Calculated properties

According to HSE06, lutetium pyrosilicate (space group No. 96) has a calculated band gap of 7.04 eV. Experiment gives Lu2Si2O7 (C2/m) an optical gap of 7.15 eV (10 K, exciton peak in synchrotron VUV luminescence excitation).
At the rev-vdW-DF2 level, a neutral vacancy on the S sublattice (V_S) (site 2 of 2) in ZrPt₂S₂Te₄ (space group No. 156) (36-atom simulation cell, with respect to the elemental phases) shows a formation energy of 1.53 eV.
At the r2SCAN+D3(BJ)-ATM+SOC level, a Mg dopant on an In site (Mg_In) in Zr₆AgIn (space group No. 200) (1-in-4 replacement) shows a substitution energy of 1.65 eV.
According to GGA-PBEsol, RuCo₂CuAl₄ (space group No. 139) has a formation energy of -0.54 eV per atom.
According to PET-OMAD-S (machine-learned potential), InAl₂BAs₄ (space group No. 160) has a volume of 21.8 Å³ per atom.
At the rMS-RPBEl level, the (11-20) surface plane of Y₃Sc₂ (space group No. 166) (5.1 Å thick) shows a density of states within about 0.2 eV of the Fermi level of 2.418 states/eV per atom.
According to GGA-PBEsol, the (110) surface of ZrAgAl (space group Cmcm) (9.1 Å film) has a calculated band gap of 0.00 eV.
According to GGA-PBEsol, Sc₄Si₂C (space group No. 69) has a density of states within about 0.4 eV of the Fermi level of 0.297 states/eV per atom.
According to r²SCAN, Nb₂Au (space group No. 140) has a volume of 18.3 Å³ per atom.
At the LDA level, CoNiCu (space group P4/nmm) shows a density of states within about 0.2 eV of the Fermi level of 0.914 states/eV per atom, a spin polarisation near the Fermi level of -60.01 % and a largest spin moment on one atom of 1.547 μB.
According to GAM, zinc tungstate (space group No. 13) has a calculated band gap of 3.06 eV.
At the HSE06 level, manganese carbodiimide (space group No. 166) shows a calculated widest gap near the Fermi level of 3.327 eV, a calculated gap between filled and empty levels of 3.327 eV and a largest spin moment on one atom of 4.422 μB. Measurements on MnCN2 (R-3m) find a band gap of 3.4 eV (powder, 295 K, N K-edge X-ray emission and absorption).
According to LDA, the (10-10) surface plane of Mg₂RhSi (space group No. 194) (7.2 Å thick) (remark: doubtful: it includes the strain energy of another functional's geometry) has a surface energy of 1.84 J/m².
According to r²SCAN, a (100) slab of Zn₂Ge₃O₈ (roughly 10 angstroms thick, using the ordered phase's crystallographic axes) has an electron affinity of 3.45 eV.
According to GGA-PBEsol, TaNb₂Si₂ (space group No. 127) has an elastic constant C33 of 315.9 GPa, an elastic constant C44 of 142.4 GPa, a Poisson's ratio (Hill average) of 0.254, a longitudinal speed of sound in a polycrystal of 6.474 km/s, a transverse speed of sound in a polycrystal of 3.720 km/s and an elastic Debye temperature of 493.0 K.
At the HSE06 level, a neutral Rh-on-Mg antisite (next to 3 Rh) in Ba4Mg2RhCu (space group P-6m2) (32-atom cell, from the pure elements) (remark: doubtful: it includes the strain energy of another functional's geometry) shows a formation energy of 0.27 eV.